DFT results

According to optB86b-vdW, ruthenium aluminide (space group P3m1, No. 156) has a calculated band-gap energy of 0.00 eV. When RuAl (Pm-3m) is measured, the band gap is 0 eV (metallic, no gap).
At the PBE level, chalcopyrite silver aluminum telluride shows a calculated band-gap energy of 1.05 eV. As measured, AgAlTe2 (I-42d) has a band gap of 2.27 eV (chalcopyrite, direct).
At the vdW-DF-cx level, B2 MgAu (space group Pm-3m, No. 221) (uniaxial [001] strain of -2.4%) shows a calculated band-gap energy of 0.00 eV.
At the PBE level, Mg2Si (space group Fm-3m) shows a calculated band-gap energy of 0.20 eV. In the lab, Mg2Si (Fm-3m) shows a band gap of 0.77 eV (cubic).
At the HSE06 level, BaAlGeH (space group P3m1, No. 156) shows a calculated band-gap energy of 1.20 eV.
According to rSCAN, WGeSi (space group I4mm) has a calculated band-gap energy of 0.00 eV.
According to MS2, rock-salt potassium iodide (at a pressure of 2 GPa) has a calculated band-gap energy of 5.01 eV. Experimentally, KI (rocksalt, Fm-3m) at ambient pressure has a band gap of 6.0 eV.
According to LDA (VWN), AlZrCN (space group R3m) has a calculated band-gap energy of 0.00 eV.
According to AM05, RuCoSi2 (space group P4/mmm, No. 123) has a calculated band-gap energy of 0.00 eV.
According to WC, AlCu (space group R-3m, No. 166) has a calculated band-gap energy of 0.00 eV. Experimentally, AlCu (body-centered orthorhombic) has a band gap of 0 eV (metallic, no gap).
At the GW (G0W0@PBE) level, silver aluminum sulfide (space group P3m1, No. 156) (uniaxial [0001] strain of +0.75%) shows a calculated band-gap energy of 2.75 eV. As measured, AgAlS2 (I-42d) has a band gap of 3.19 eV (the energy of the direct band-edge exciton, at 300 K, by thermoreflectance spectroscopy, on a single crystal).
According to HSE06@PBE, SrGaSnH (space group P3m1, No. 156) (+1.6% (0001) biaxial strain, out-of-plane dimension fixed) has a calculated band-gap energy of 0.90 eV.
At the PBEsol level, PtCoO2 delafossite (+1.5% biaxial strain parallel to (0001)) shows a calculated band-gap energy of 0.00 eV. Experimentally, unstrained PtCoO2 (delafossite 3R, R-3m) has a band gap of 0 eV (metallic, no gap).
According to GW (G0W0@PBE), wurtzite magnesium selenide (at a pressure of 6 GPa) has a calculated band-gap energy of 4.52 eV. In experiments on MgSe (zinc blende, F-43m) at ambient pressure, the band gap is 4.05 eV (300 K).
According to rev-vdW-DF2, ordered GeS0.5Te0.5 (space group R3m, No. 160) has a calculated band-gap energy of 0.57 eV.
At the PBE level, BAl2As3 (space group P3m1, No. 156) shows a calculated band-gap energy of 0.32 eV.